First-principles data

When zinc tin nitride (ZnSnN2) (P3m1) is calculated with GGA-PBE, the frequency of the lowest Γ-point optical mode (negative values denote imaginary frequencies) is 91.83 cm^-1. When rutile germanium dioxide (P42/mnm) is calculated with revPBE, the calculated band gap is 1.4 eV. In experiments on it, the band gap is 4.6 eV (rutile). We ran MACE-MPA-0 (machine-learned potential) on B2Mg3S6 (Pnnm) and found that its mean atomic volume is 18 A^3/atom. We ran GGA-PBEsol on lonsdaleite (C) (P63/mmc) and found that its mean atomic volume is 6 A^3/atom. Experiment gives it a volume of 5.56 Å³/atom (diffraction).